revPBE run on In2Al3Ga5N10 (Pm) (remark: doubtful: it includes the strain energy of another functional's geometry) finished: mixing energy relative to InAl4N5 and InGa4N5 in the R-3m structure = 20.69 meV/atom
PBE+D3(BJ) run on NbScS2Se2 (#12), two-dimensional (2D) nanosheet, 1 layer thick finished: formation enthalpy = -1.11 eV/atom
DFT-PBE run on ZrHf5N6 (#189) finished: DOS within ~0.4 eV of EF = 0.264 states/eV per atom, modulus of rigidity (Hill average) = 158.1 GPa, isotropic Young's modulus in the Voigt–Reuss–Hill (VRH) scheme = 393.6 GPa, single-crystal elastic constant C11 = 508.9 GPa, single-crystal elastic constant C12 = 142.5 GPa, single-crystal elastic constant C13 = 118.3 GPa
DFT-PBE run on Ni3Co3Mn2 (#115) finished: unit-cell edge length a = 3.567 angstrom, unit-cell parameter c = 7.031 angstrom
DFT-PBEsol run on Ge2SiN4 (R3m), Ga substituting for Ge (4-fold site), 1 in 8 finished: unit-cell edge length a = 5.714 angstrom, unit-cell parameter c = 14.05 angstrom, average of the 4 shortest interatomic distances from the doping site = 1.908 angstrom, atomic volume change ΔΩ/Ω0 = 0.758 %
r2SCAN+D3(BJ)-ATM run on L10 PtPd, (101) facet, d_slab = 11.2 Å finished: DOS within ~0.2 eV of EF = 1.815 states/eV per atom
DFT-PBE run on W2Ta (#164), (10-10) facet, d_slab = 11.8 Å finished: DOS within ~0.2 eV of EF = 0.673 states/eV per atom
PBE+D3(BJ) run on SnCuO2 (#99), two-dimensional (2D) nanosheet, 1 layer thick finished: formation enthalpy = -0.73 eV/atom
PET-OMAD-S (machine-learned potential) run on SnWTe3Se (#12) (remark: doubtful: it relaxed to a cell whose proportions differ from the given one's by over 8%) finished: shear sound speed (polycrystalline) = 1.245 km s⁻¹, θD from the mean sound velocity = 132.0 K
hybrid DFT (HSE06) run on Sn2GeSi5 (#38), neutral Sn antisite on the Ge site, 32-atom host supercell finished: theoretical width of the largest electronic gap close to EF = 0.493 eV, theoretical occupied-unoccupied gap = 0.493 eV
DFT-PBE run on CdFeBr4, sheet finished: unit-cell edge length a = 3.881 angstrom, b-axis length = 6.886 angstrom, mean nearest-neighbour distance = 2.677 angstrom, geometric thickness (center to center of the outermost atoms) = 3.080 angstrom, mean Fe–neighbor distance (6 nearest neighbors) = 2.658 angstrom
DFT (r2SCAN) run on GaIn3Al2Se6, two-dimensional (2D) nanosheet finished: mixing enthalpy ΔH_mix with respect to In5GaSe6 and Al5GaSe6 in the same 2D structure = -7.733 meV/atom
DFT-PBE run on Ba2Ge (#62), (010) facet, d_slab = 10.9 Å finished: conduction band minimum below the vacuum level = 2.18 eV
DFT-PBEsol run on W3Hf3C5 (#8), Ta atom occupying a Hf lattice site (site 1 of 2), 16.7% Ta doping finished: DOS within ~0.4 eV of EF = 0.353 states/eV per atom
DFT-PBEsol run on MnLiPO4 (#82), (100) facet, d_slab = 9.7 Å finished: mean nearest-neighbour distance = 1.658 angstrom, slab thickness d between the centres of the outermost atoms = 9.053 angstrom, min. internuclear distance = 1.517 angstrom
DFT-PBE run on Pt2Pd2GeSi3 (#6) (remark: doubtful: the average over energy may be far from the value at the Fermi level itself, and can even change the other way) finished: DOS within ~0.4 eV of EF = 0.273 states/eV per atom
LAK run on perovskite MnCaO3 (#62), (100) facet, d_slab = 10.6 Å (remark: not the ground state) finished: conduction band minimum below the vacuum level = 5.58 eV
vdW-DF-C09 run on C (#206), Ga substitutional, 1 in every 32 substituted (remark: doubtful: it includes the strain energy of another functional's geometry) finished: substitution energy = 6.33 eV
B3LYP run on GaAlIn4As6 (#8) finished: theoretical bandgap = 1.21 eV
DFT-PBE run on LiLaBi2 (P4/nmm), (100) surface, 9.1 Å film (remark: doubtful: it includes the strain energy of another functional's geometry) finished: specific surface energy = 0.83 J m⁻²
DFT-PBEsol run on β-Si3N4 (P63/m), (0001) surface, 7.3 Å film finished: theoretical direct band gap = 1.901 eV [experiment: bulk Si3N4 (γ, spinel, Fd-3m): band gap 5.05 eV]
DFT-PBE run on FeSi, (10-10) surface slab, ca. 7 Å thick finished: DOS within ~0.2 eV of EF = 0.903 states/eV per atom, spin polarisation near the Fermi level = -29.93 %, largest local magnetic moment (spin contribution) = 1.090 μ_B
SevenNet-0 (machine-learned potential) run on CaF2 (Fm-3m), neutral Ca interstitial, 24-atom cell, F-rich finished: E_f = 16.74 eV
DFT (r2SCAN) run on Zn2Hg2CdTe5 (#44), neutral Te-site vacancy (next to 4 Zn), 30-atom simulation cell, with respect to the elemental phases (remark: doubtful: it includes the strain energy of another functional's geometry) finished: E_f = 3.32 eV
RPBE run on AlCuPt (#46) finished: theoretical bandgap = 0.00 eV
WC run on SnGeTe2 (#123), (110) facet, d_slab = 12.2 Å finished: conduction band minimum below the vacuum level = 3.87 eV
rev-vdW-DF2 run on TlF-II, two-dimensional (2D) nanosheet, N = 3 layers finished: ionization potential (IP) = 5.83 eV
PET-OMat-S (machine-learned potential) run on VHf2CN2 (#44), (010) facet, d_slab = 8.9 Å (remark: not the ground state) finished: specific surface energy = 1.17 J m⁻²
DFT-PBEsol run on ZrHfSe2Te2 (#6), two-dimensional (2D) nanosheet, N = 3 layers (remark: doubtful) finished: work function = 4.89 eV
DFT-PBE run on InAlNa2Si4O12 (#5) finished: static εr = 7.9
DFT (LDA) run on Hf3SeS5 (#157), two-dimensional (2D) nanosheet, 1 layer thick finished: ionization potential (IP) = 6.33 eV
PBE+D3(BJ) run on AgP2VSe6 (#5) finished: unit-cell edge length a = 6.297 angstrom, b-axis length = 10.98 angstrom, unit-cell parameter c = 6.807 angstrom, density = 5.132 g/cm^3, mean nearest-neighbour distance = 2.311 angstrom, lattice parameter β (conventional cell) = 107.3 ° [experiment: a = 6.34, b = 11.02, c = 6.982 Å (on the paper's own axes)]